Within PBEsol, orthorhombic HfZrTi2O8 in C222, orthorhombic is found to have a volume of 12.7 Å³/atom. trigonal Nb2Re2S5Se3 in P3m1, trigonal was studied in PBE+D3(BJ), where its magnetic moment equals 0.03 μB/atom. Within PBEsol, CsCl-type CoFe (pressurized to 6 GPa) is found to have a volume of 10.8 Å³/atom. As measured, CoFe (Pm-3m) at ambient pressure has a volume of 11.66 Å³/atom (diffraction). Within PBEsol, beta-germanium nitride (-4.5% (0001) biaxial strain) is found to have a strain normal to the (0001) plane of 2.808 %.